First-principles data

1. Ge3SiO8 (C2/m): PW91 calculated Eg (direct) 2.347 eV
2. tetragonal BaTiO3 (P4mm), -3% uniaxial strain along [001]: HSE06 calculated Eg (direct) 3.634 eV; vs expt.: unstrained BaTiO3 (tetragonal, P4mm): smallest direct gap 3.13 eV (single crystal, 298 K, from k^2 extrapolation, optical absorption edge)
3. cubic perovskite LaAlO3, +1.5% uniaxial strain along [111]: HSE06@PBE calculated Eg (direct) 5.283 eV; vs expt.: unstrained LaAlO3 (perovskite, R-3c): band gap 5.6 eV
4. tetragonal YTaO4 (P-4m2): GW (G₀W₀@PBE) calculated Eg (direct) 4.227 eV; vs expt.: YTaO4 (C2/c): band gap 5.0 eV (transmittance)
5. t-ZrO2, +3.6% uniaxial strain along [110], other dimensions held: GW (G₀W₀@PBE) calculated Eg (direct) 5.258 eV; vs expt.: ZrO2 (tetragonal, P42/nmc): smallest direct gap 5.87 eV (film, nanostructure, 5 nm layers in Al2O3 nanolaminate, Al2O3 absorption subtracted, optical transmission and reflection)
6. alpha-Si3N4 (P31c), +0.5% biaxial strain in the (0001) plane: GFN1-xTB (tight binding) calculated Eg (direct) 5.137 eV; vs expt.: unstrained Si3N4 (P31c): optical gap 5.6 eV (powder, diffuse reflectance edge)
7. tetragonal NiO (P4_2/mmc): PBE0 calculated Eg (direct) 3.065 eV; vs expt.: NiO (R-3m): band gap 3.5 eV (4 K, optical reflectivity)
8. trigonal YScInN3 (P3m1): HSE06 calculated Eg (direct) 2.515 eV
9. wurtzite CuCl (P6_3mc): optB88-vdW calculated Eg (direct) 0.385 eV; vs expt.: CuCl (γ, F-43m): band gap 3.39 eV
10. trigonal Cd3Zn3S4Se2 (P3m1): HSE06@PBE calculated Eg (direct) 1.525 eV
11. monoclinic Ge2BiSbTe5 (Cm): HSE06 (remark: doubtful: the gap is so narrow that the bands may be crossed or inverted) calculated Eg (direct) 0.405 eV
12. hexagonal SrIn2As2 (P6_3/mmc), -1.2% uniaxial strain along [11-20]: WC (remark: doubtful: the k-points may have missed a band edge, or a crossing of bands) calculated Eg (direct) 0.440 eV
13. rhombohedral In2Ga2SSe3 (R3m), -0.8% biaxial strain in the (0001) plane: revPBE+D3(BJ) calculated Eg (direct) 0.657 eV
14. monoclinic Zn4SSeTe2 (Cm): HSE06@PBE calculated Eg (direct) 1.260 eV
15. orthorhombic SnO (Pmn2_1), +2% uniaxial strain along [001]: PBEsol+D3(BJ) calculated Eg (direct) 1.806 eV; vs expt.: unstrained SnO (P4/nmm): smallest direct gap 2.27 eV
16. rhombohedral InGa3O6 (R3), +1.5% biaxial strain in the (0001) plane: HSE06@PBE calculated Eg (direct) 3.983 eV; vs expt.: In0.5Ga1.5O3 (alloy, monoclinic beta-Ga2O3 type (dominant), C2/m): band gap 4.55 eV (film)
17. trigonal K2TeO3 (P-3), -1.5% biaxial strain in the (0001) plane: HSE06@PBE calculated Eg (direct) 4.965 eV
18. SnSSe, 2D sheet, +1.2% biaxial strain in its plane: HSE06@PBE calculated Eg (direct) 2.158 eV
19. monoclinic GeSi3O8 (C2/m), +2% uniaxial strain along [001], other dimensions held: HSE06@PBE calculated Eg (direct) 5.984 eV
20. rhombohedral In2PAs (R3m): HSE06 calculated Eg (direct) 0.547 eV
21. cubic BaZrO3 (Pm-3m), at 5 GPa: PBE calculated Eg (direct) 3.441 eV; vs expt.: BaZrO3 (cubic perovskite, Pm-3m) at ambient pressure: smallest direct gap 5.3 eV (Gamma-Gamma)
22. zinc-blende ZnS (F-43m): GW (G₀W₀@PBE) calculated Eg (direct) 3.361 eV; vs expt.: band gap 3.85 eV (zincblende, 19 K, measured value quoted from literature)
23. HgGeTe2, 2D sheet, +1.2% biaxial strain in its plane: HSE06 calculated Eg (direct) 0.563 eV
24. Ba2TiPbO6 (P4/mmm): WC calculated Eg (direct) 0.439 eV